Relaxed structures from a DFT study of Ni on Si's site in GeSi (F-43m)

They can include metastable forms and reference structures, such as a clean host or a free molecule. Learned potentials proposed many of the starting structures, and made any amorphous part.

A periodic cell (Ge27NiSi26, charge -4), relaxed in DD-RSH-CAM:
54
Lattice="-8.3202 0 8.3202 0 8.3202 8.3202 -8.3202 8.3202 0" pbc="T T T"
Ge -5.548 2.771 2.776
Ge -8.327 5.566 2.782
Ge -11.082 8.306 2.783
Si -6.888 6.973 4.141
Si -9.679 9.753 4.131
Si -4.156 4.194 4.16
Ge -5.582 5.559 5.532
Ge -8.329 8.307 5.535
Ge -11.077 11.084 5.528
Ge -8.314 2.761 5.59
Ge -13.869 8.315 5.579
Si -4.145 6.942 6.913
Si -6.934 9.718 6.923
Si -12.478 9.771 6.936
Si -9.706 12.511 6.928
Si -6.875 4.158 6.951
Si -9.698 6.93 6.959
Ge -11.057 2.765 8.328
Ge -8.312 5.501 8.337
Ge -13.863 5.571 8.318
Ge -11.12 8.315 8.326
Ge -5.54 8.309 8.313
Ge -13.877 11.085 8.347
Ge -8.322 11.09 8.322
Ge -11.08 13.879 8.348
Ge -16.595 8.375 8.391
Ni -15.164 9.673 9.606
Si -6.93 6.938 9.709
Si -9.717 9.719 9.714
Si -4.151 9.717 9.707
Si -12.485 12.489 9.659
Si -6.935 12.508 9.708
Si -9.694 15.287 9.664
Si -9.664 4.126 9.78
Si -12.509 6.972 9.77
Ge -13.946 8.391 11.038
Ge -16.541 10.967 11.002
Ge -11.092 5.549 11.057
Ge -8.326 8.306 11.103
Ge -11.127 11.085 11.097
Ge -13.876 13.825 11.094
Si -15.32 12.451 12.442
Si -9.728 6.942 12.5
Si -12.514 9.663 12.453
Si -6.937 9.717 12.494
Si -9.698 12.469 12.482
Si -12.499 15.252 12.481
Ge -13.871 11.089 13.835
Ge -11.099 8.363 13.866
Ge -11.094 13.848 13.874
Ge -16.607 13.866 13.863
Si -9.681 9.659 15.286
Si -12.489 12.47 15.268
Si -15.315 15.288 15.279

A periodic cell (Ge27NiSi26), relaxed in DD-RSH-CAM:
54
Lattice="-8.3202 0 8.3202 0 8.3202 8.3202 -8.3202 8.3202 0" pbc="T T T"
Ge -5.547 2.785 2.773
Ge -2.764 5.544 2.78
Ge -8.295 5.6 2.777
Si -4.151 4.159 4.168
Si -6.88 6.96 4.179
Si -9.687 9.684 4.161
Ge -8.323 2.788 5.536
Ge -5.539 5.54 5.559
Ge -11.084 5.567 5.556
Ge -8.294 8.319 5.565
Ge -2.769 8.311 5.551
Ge -11.084 11.091 5.555
Ge -8.313 13.863 5.552
Si -6.929 4.154 6.941
Si -4.157 6.937 6.945
Si -6.92 9.724 6.95
Si -9.695 12.477 6.945
Si -9.689 6.943 6.95
Si -12.479 9.685 6.952
Ge -11.105 2.789 8.316
Ge -5.545 2.787 8.318
Ge -8.31 5.539 8.33
Ge -13.866 5.6 8.342
Ge -11.075 8.32 8.346
Ge -5.541 8.321 8.332
Ge -8.299 11.105 8.34
Ge -11.085 13.866 8.327
Si -9.699 4.154 9.708
Si -6.926 6.933 9.714
Ni -15.241 9.549 9.72
Si -9.69 9.725 9.719
Si -4.159 9.724 9.71
Si -12.477 12.466 9.722
Si -6.924 12.518 9.716
Si -9.7 15.287 9.693
Si -12.465 6.963 9.755
Ge -8.322 2.788 11.096
Ge -8.309 8.322 11.098
Ge -2.778 8.325 11.091
Ge -11.068 11.104 11.114
Ge -13.861 13.859 11.098
Ge -13.772 8.354 11.195
Si -9.695 6.937 12.483
Si -12.43 9.728 12.529
Si -6.93 9.724 12.48
Si -15.24 12.467 12.482
Si -9.688 12.527 12.476
Si -12.48 15.259 12.481
Ge -5.549 8.325 13.862
Ge -13.847 11.104 13.891
Si -9.751 9.738 15.21
Si -12.486 12.527 15.27
Si -15.271 15.284 15.256
Ge -8.409 8.366 16.545
